Computed values

Rh substituting for Fe in AgFe2GaTe4 (I-42m) (1 in 8) was studied in vdW-DF (remark: doubtful: the moment doesn't fit the electron count, so bands are partly filled on this k-mesh), where its net spin moment of the cell equals 2.028 μB and its largest spin moment on one atom equals 3.238 μB.
Within optB88-vdW, an ordered Cd0.8Hg0.2Se0.2Te0.8(010) slab (Imm2) (11.4 Å film) is found to have a calculated smallest direct gap of 0.803 eV.
Within HSE03, Pb substituting for Ga (site 3 of 4) in Ga4AlN2P3 (R3m) (1 in 12) is found to have a density of states within about 0.4 eV of the Fermi level of 0.149 states/eV per atom.
Within r2SCAN, the point defect Va_Rh[0] in Ti5Rh3 (Im-3m) (32-atom cell) is found to have a mean outward shift of the defect site's first shell of neighbours of -0.092 Å and a largest shift of a host atom of 0.094 Å.
Within LDA, TaSn4S6Se4 (P3m1) is found to have a density of states within about 0.4 eV of the Fermi level of 0.194 states/eV per atom.
A (110) surface slab of PdNi2Zn3 (about 8 Å thick, with Cu for the outermost Ni) was studied in PBEsol, where its mean distance to the nearest neighbour equals 2.486 Å, its height between the outermost atoms equals 6.032 Å and its distance from a replaced site to the nearest atom of the rest of the film equals 2.443 Å.
Within rVV10, Nb2WVS8 (Pmm2) is found to have a density of states within about 0.4 eV of the Fermi level of 0.467 states/eV per atom and a largest spin moment on one atom of 1.015 μB.
The point defect Te_Se[0] in Fr3TeSe (P-6) (30-atom cell) was studied in DD-r2SCANH, where its calculated widest gap near the Fermi level equals 2.617 eV and its calculated gap between filled and empty levels equals 2.617 eV.
Within LDA, Mg5In4Ga (P4/mmm) is found to have a density of states within about 0.4 eV of the Fermi level of 0.375 states/eV per atom.
Within r2SCAN, Sc4Pb5Ge3 (Cm) is found to have a volume of 23 Å³ per atom.
Within rVV10, a sheet of HfZrS2Se2 (Pm) (2 layers) is found to have a cleavage energy of 0.4 J/m².
BaSiS3 (C2/m) was studied in mBJ, where its median energy of the optical transitions equals 7.780 eV.
Within r2SCAN, Hf2Pd (Fd-3m) is found to have a density of states within about 0.4 eV of the Fermi level of 0.881 states/eV per atom.
HfZr3S8 (P2/m) was studied in r2SCAN+D3(BJ), where its calculated widest gap near the Fermi level equals 1.199 eV and its calculated gap between filled and empty levels equals 1.199 eV.
a HfNi2Te3(001) slab (C2/m) (21.3 Å film) was studied in OFR2, where its density of states within about 0.2 eV of the Fermi level equals 0.867 states/eV per atom.
Within r2SCAN, the (110) surface of Au3In2Bi2 (C2/m) (4.1 Å film) (remark: doubtful: the cells may differ in a second way, such as a distortion that only some of them made, so their differences needn't come from the stated change) is found to have a surface energy of 0.6 J/m².
Within r2SCAN, the point defect Bi_Sb in YbCuSb (Cmc21) (1 in 8) is found to have a density of states within about 0.4 eV of the Fermi level of 0.059 states/eV per atom.
Within HSE06, the (010) surface of LuYO4 (Cm) (3.6 Å film) is found to have a mean distance to the nearest neighbour of 1.872 Å, a distance between the film's outermost nuclei of 1.994 Å and a shortest distance between two atoms of 1.454 Å.
The point defect Zr_Nb[0] in Zr2TiNbN4 (P-6m2) (72-atom cell, from the pure elements) was studied in SevenNet-l3i5 (machine-learned potential), where its formation energy equals -0.5 eV.
Within r2SCAN+SOC, a neutral Sr vacancy in BaSrGe2 (Pmc21) (32-atom cell) is found to have a density of states within about 0.4 eV of the Fermi level of 0.319 states/eV per atom.
calcium iridate (R-3) was studied in optB88-vdW, where its net magnetic moment equals 0.1 μB per atom. Experiment gives CaIrO3 (Cmcm) a saturation moment per atom of 0.008 μB (polycrystal, 5 K, SQUID magnetometry).
Within HSE06, Ga substituting for Si in Y2RuFeSi2 (P-4m2) (1 in 8) is found to have a substitution energy of 1.0 eV.
Within r2SCAN, a RuCu5(100) slab (C2/m) (15.4 Å film) is found to have a surface energy of 1.8 J/m².
Within r2SCAN, SnPbSi6C4Ge4 (Amm2) is found to have a formation energy of 0.4 eV per atom.